DFT results

r2SCAN run on LaPaB4C2 in R-3m finished: volume = 12 Å^3/atom
r2SCAN run on Ba₅Ge₃ in P4/ncc finished: volume = 38 Å^3/atom [experimental value: volume = 37.54 Å³/atom (298 K, diffraction)]
r2SCAN run on BaPbAl₄O₁₄B₄ in P-1 finished: volume = 13 Å^3/atom
PBEsol run on Rh3TlAl2 in P4/mmm finished: volume = 15 Å^3/atom